Compound	Space group	Case	Theory	Remark	Calculated band gap [eV]	expt.
orthorhombic CuSn5	#65	same cell size and shape as AgSn5	HSE06	doubtful: it relaxed to a cell whose proportions differ from the given one's by over 8%	0.0	-
CsNbO3	R3m	-	HSE06	-	4.8	-
tetragonal BaS2	#140	(001) biaxial strain, ε = +1.5%	PBEsol+SOC	-	1.3	BaS2 (C2/c): band gap 2.7 eV (film, 295 K, optical transmission)
Zn3SSeTe	Cm	-	B1WC	-	2.0	-
orthorhombic Ta5Ge	#65	-	HSE06	-	0.0	-
rhombohedral RbK2Ag3Sb2	#166	-	r2SCAN-L	-	1.4	-
tetragonal ZrGeO4	#141	(001) biaxial strain, ε = -1%	HSE06	-	6.3	-
monoclinic Sr2CaPbTe4	#10	-	DD-RSH-CAM	-	2.8	-
rhombohedral Ba2SrTeO6	#148	-	r²SCAN	-	4.2	-
monoclinic NbRu2RhAl2	#10	-	HISS	-	0.0	-
ScAlN2	I41/amd	-4.5% biaxial strain in the (110) plane, other dimensions held	mBEEF	-	1.2	-
trigonal Ru3ZrSi2	#164	-	WC	-	0.0	-
LaO	I-43m	-	PBEsol	-	0.0	LaO (NaCl type, Fm-3m): band gap 0 eV (metallic, no gap)
cubic NbOsBi	#216	-	HSE06	-	1.0	-
InGa5Se5S	Cm	at 2 GPa	HSE06+D3(BJ)	-	1.5	-
CaScLi2Ga2	P-3m1	-	HSE06	-	0.0	-
triclinic NaLiCdSnS3Se	#1	-	HSE06	-	2.5	-
orthorhombic CdMg2Se3	#71	-	HSE06	-	1.5	-
orthorhombic InGa3SbAs3	#38	at 0.5 GPa	HSE06	-	0.7	-
tetragonal ordered Ta2.5Nb0.5Si	#115	-	r²SCAN	-	0.0	-
InBSb2	P-4m2	+2% uniaxial strain along [100], other dimensions held	r2SCAN+D4	-	0.0	-
zinc blende MgTe	-	under uniaxial strain of -3.6% in the [001] direction	DSH	-	3.6	unstrained MgTe (F-43m): band gap 3.5 eV (quoted in the Experimental column of Table 1)
monoclinic CaWO4	#13	(100) biaxial strain, ε∥ = +1.6%, ε⊥ = 0	DD-RSH-CAM	-	6.5	-
trigonal MgCd5S6	#156	-	HSE06	-	2.4	-